Computed values

An isolated sheet of Sb₄Se₃Te₃ was studied in PBE+D3(BJ) (remark: doubtful), where its valence band maximum below the vacuum level equals 4.93 eV.
Within PET-OMat-S (machine-learned potential), Ga₂InAs₂Sb (space group #44) ((001) biaxial strain, ε = -1%) is found to have a volume of 27.4 Å3/atom.
Within PET-MAD-S 1.6 (machine-learned potential), the Ti-W compound Ti₂W₅ (space group #69) (uniaxial strain ε = -0.75% along [001]) is found to have a volume of 16.0 Å3/atom.
L11 CuNi (space group #166) (uniaxial strain ε = +1.5% along [0001]) was studied in DFT (PBEsol) (remark: doubtful), where its DOS near E_F (about ±0.2 eV) equals 0.833 states/eV per atom and its degree of spin polarisation around E_F equals -15.01 %.
Within PET-OMAD-S+D3(BJ) (machine-learned potential), Mo₄S₃Se₅ (space group #6) (uniaxial strain ε = -1% along [100]) is found to have an E_strain of 1.051 meV per atom and a uniaxial stress σ (positive in tension) of -1.899 GPa.
Within SevenNet-l3i5+D3(BJ) (machine-learned potential), magnesium mercury zinc sulfide (MgHgZn₃S₅) (space group #160) is found to have a C44 of 17.66 GPa.
cobalt gallium germanide (Co₄GaGe₃) (space group #26) (under 3 GPa) was studied in DFT (PBE), where its volume equals 13.0 Å3/atom.
Within PBE+D3(BJ), tetragonal bismuth oxybromide is found to have a CBM effective mass of 0.40 m_e.
Within MACE-MPA-0 (machine-learned potential), tetrataenite (NiFe) is found to have a volume of 11.4 Å3/atom. When it is measured, the volume is 11.49 Å³/atom (diffraction).
Within DFT (r2SCAN), hafnium zirconium titanium silicide (HfZrTi₂Si₄) (space group #47) (under 3 GPa) is found to have a volume of 15.7 Å3/atom.
cesium rubidium osmium oxide (CsRbOs₄O₁₂) (space group #119) ((001) biaxial strain, ε = -3%) was studied in DFT (PBEsol), where its DOS near E_F (about ±0.4 eV) equals 0.496 states/eV per atom and its mean biaxial stress (tension positive) equals -7.448 GPa.
Within DFT (PBEsol), scandium gallium nitride (ScGaN₂) (space group #156) is found to have a directionally averaged hole effective mass (harmonic mean) of 2.401 m_e.
lithium gold oxide (LiAuO) (space group #70) was studied in DFT (PBE), where its maximum distance from Au to its first-shell neighbors equals 2.098 Å.
Within DFT (PBE), Cd3ZnS4 (space group P-43m) is found to have a wavenumber of the lowest-lying optical phonon at the Brillouin zone centre (negative if imaginary) of 51.02 cm^-1 and a double refraction (n_e − n_o) of 0.000.
Ruddlesden–Popper Sn₂Ba₃O₇ was studied in DFT-LDA, where its formation energy equals -2.73 eV atom⁻¹.
TiMo7 (space group P2/m) (+5.4% shear strain between [100] and [010]) was studied in DFT (PBE), where its average nearest-neighbor distance equals 2.692 Å, its minimum first-shell coordination distance d_min of Mo equals 2.689 Å and its maximum distance from Mo to its first-shell neighbors equals 2.787 Å.
Within PET-OMat-S (machine-learned potential), calcium manganese iron phosphide (CaMnFeP₂) (space group #119) ((001)-plane biaxial strain: +2%, cell clamped out of plane) is found to have an E_strain of 9.889 meV per atom and a mean biaxial stress (tension positive) of 5.139 GPa.
Within DFT (PBEsol), zirconium titanium nitride (ZrTi₂N₃) (space group #10) (under uniaxial strain of +2.4% in the [010] direction, other dimensions fixed) is found to have a DOS near E_F (about ±0.4 eV) of 0.419 states/eV per atom, an E_strain of 8.387 meV per atom and a uniaxial stress σ (positive in tension) of 11.03 GPa.
Within DFT-LDA, wurtzite zinc selenide (space group #186) is found to have a K_0 of 79 GPa. As measured, ZnSe (F-43m) has a bulk modulus of 62.4 GPa.
Within DFT-LDA, ZnCs₂SeSO₆ (space group #166) is found to have a volume of 15.7 Å3/atom.
Within DFT (PBEsol), MgGeN2 (space group R3m) (+0.75% biaxial strain in the (0001) plane) is found to have a volume of 12.1 Å3/atom.
Within DFT (PBEsol), tungsten mononitride (space group #186) is found to have a D_calc of 14.23 g/cm^3, an average nearest-neighbor distance of 1.986 Å, a unit cell dimension a of 2.885 Å, a unit cell dimension c of 6.405 Å and a minimum pair distance r_min around W sites of 1.986 Å. In experiments on WN (hexagonal, P-6m2), the density is 15940 kg/m³, or 15.94 g/cm³.
Within rev-vdW-DF2, titanium molybdenum telluride (TiMoTe₄) (space group #187) is found to have a volume of 26.1 Å3/atom.
molybdenum ruthenium iridium oxide (MoRu₂IrO₈) (space group #47) was studied in SCAN (remark: doubtful), where its DOS near E_F (about ±0.4 eV) equals 0.376 states/eV per atom, its degree of spin polarisation around E_F equals -7.37 % and its largest single-site spin moment (m_max) equals 1.079 μ_B.